CoNiTe2 (space group P-3m1), uniaxial strain ∥ [0001]: +2%, transverse dimensions constant / GGA-PBEsol / D(E) averaged from about 0.2 eV below to about 0.2 eV above EF: 0.837 states/eV per atom / mean Fermi speed: 3.209 10⁵ m/s / strain energy: 4.231 meV atom⁻¹ / σ (uniaxial, tension positive): 3.451 GPa
TiSF2 (space group P4/mmm), lattice parameters set to HfSF2 values / AM05 / Voigt–Reuss–Hill shear modulus: 40.95 GPa / modulus of elasticity (Hill average): 95.15 GPa / single-crystal elastic constant C11: 119.7 GPa / single-crystal elastic constant C12: 0.39 GPa / single-crystal elastic constant C13: 6.75 GPa
Mn2FePtNi4 (space group Pmm2) / GGA-PBEsol / longest Fe–neighbour distance in the first coordination sphere: 2.583 Å
K2IBr (space group P4/mmm) / GGA-PBE (remark: without LO-TO splitting) / top zone-centre optical mode: 131 cm⁻¹
GaBSb2 (space group R3m) / SCAN (remark: doubtful: it includes the strain energy of another functional's geometry) / E_form: 0.28 eV per atom
Fe3Co3Ga2C (space group P4mm), under biaxial strain of +0.5% in the (001) plane / PET-OMat-S (machine-learned potential) / strain energy: 0.416 meV atom⁻¹ / avg. in-plane stress (+ = tension): 1.183 GPa
AgCuAl2 (space group P2/m) / GGA-PBE / min. optical phonon freq. at Γ (imag. as negative): 96.45 cm⁻¹
SrCuP (space group P63/mmc) / GGA-PBE (remark: doubtful) / D(E) averaged from about 0.2 eV below to about 0.2 eV above EF: 0.089 states/eV per atom
Li2TaNbO6 (space group R-3) / GW (G0W0 from PBE) / calculated lowest direct bandgap: 4.186 eV
half-Heusler HfPtGe (space group F-43m) / PET-OMat-S+D3(BJ) (machine-learned potential) / Voigt–Reuss–Hill shear modulus: 59.72 GPa / modulus of elasticity (Hill average): 160.4 GPa / single-crystal elastic constant C11: 227.2 GPa / single-crystal elastic constant C12: 141.4 GPa / single-crystal elastic constant C44: 74.58 GPa / Poisson's ratio νH in the Hill approximation: 0.343
Al3Nb3C4 (space group P3m1) / rev-vdW-DF2 (remark: doubtful: it includes the strain energy of another functional's geometry) / E_form: 0.07 eV per atom
GaSb (space group P4/mmm), at p = 1.5 GPa / GGA-PBEsol / cell volume per atom: 22.5 Å³/atom
beta-MgPd3 (space group Pm-3m) / GGA-PBE (remark: doubtful) / D(E) averaged from about 0.2 eV below to about 0.2 eV above EF: 0.980 states/eV per atom
SrMgFeH6 (space group F-43m) / HSE / calculated lowest direct bandgap: 3.973 eV
AgSe (space group C2/c) / GGA-PBEsol / average distance from the Se site to its 3 nearest neighbors: 2.567 Å
TiMnGa2 (space group Cmmm) / r²SCAN / magnetization M: 0.67 μB/atom
BaSrZr2O6 (space group P4/mmm) / HSE06@PBE / calculated VBM–CBM gap: 5.11 eV
NiPS3 (space group C2/m) / rVV10 (remark: without LO-TO splitting) / top zone-centre optical mode: 530 cm⁻¹ [lab value: highest zone-centre phonon = 588.4 cm⁻¹ (monoclinic layered, single crystal, 300 K, Raman)]
tetrataenite (FeNi), under biaxial strain of +1% in the (001) plane / rSCAN / cell volume per atom: 11.2 Å³/atom [lab value: unstrained FeNi (P4/mmm): volume = 11.49 Å³/atom (diffraction)]
HfSnO2 (space group P321) / GGA-PBEsol / cell volume per atom: 15.8 Å³/atom
Ba3ZrSn2O9 (space group Cmmm), -0.75% biaxial strain in the (001) plane / GGA-PBE (remark: doubtful) / direction-averaged hole mass mh (harmonic mean): 1.112 m₀
PbZnSeTe (space group R3m) / revPBE (remark: doubtful: it relaxed to a cell whose proportions differ from the given one's by over 8%) / calculated lowest direct bandgap: 1.028 eV
FeSb3 (space group Im-3), -1.6% uniaxial strain along [111] / MACE-MPA-0 (machine-learned potential) / cell volume per atom: 23.7 Å³/atom
zinc-blende BN / PET-MAD-S 1.6 (machine-learned potential) / cell volume per atom: 5.9 Å³/atom [lab value: volume = 5.91 Å³/atom (diffraction)]
La3Si7 (space group Cmmm), lattice parameters set to La3Ge7 values / PBE+D3(BJ) / D(E) averaged from about 0.2 eV below to about 0.2 eV above EF: 0.555 states/eV per atom
YIn2GaP4 (space group Pmm2) / r²SCAN (remark: doubtful: it includes the strain energy of another functional's geometry) / E_form: -0.41 eV per atom
TaNbP2 (space group P-6) / PET-MAD-S 1.6 (machine-learned potential) / min. optical phonon freq. at Γ (imag. as negative): -51.62 cm⁻¹
Zn2SSe (space group P3m1), uniaxial [11-20] strain of +4.5% / AM05 / cell volume per atom: 21.3 Å³/atom
YNbO4 (space group P2/c), Pc before optimization / WC / calculated lowest direct bandgap: 3.735 eV [lab value: YNbO4 (monoclinic fergusonite, C2/c): band gap = 4.55 eV (powder, UV-vis diffuse reflectance)]
Pb3S2Se (space group P-3m1), -3% biaxial strain in the (0001) plane / PET-OMat-S (machine-learned potential) / cell volume per atom: 27.2 Å³/atom
Ba2SrTi3O9 (space group Pmm2), uniaxial [100] strain of +1% / SCAN / calculated lowest direct bandgap: 2.548 eV
Sc4Mn7Al (space group P-3m1), -1% uniaxial strain along [11-20] / SCAN / D(E) averaged from about 0.4 eV below to about 0.4 eV above EF: 1.024 states/eV per atom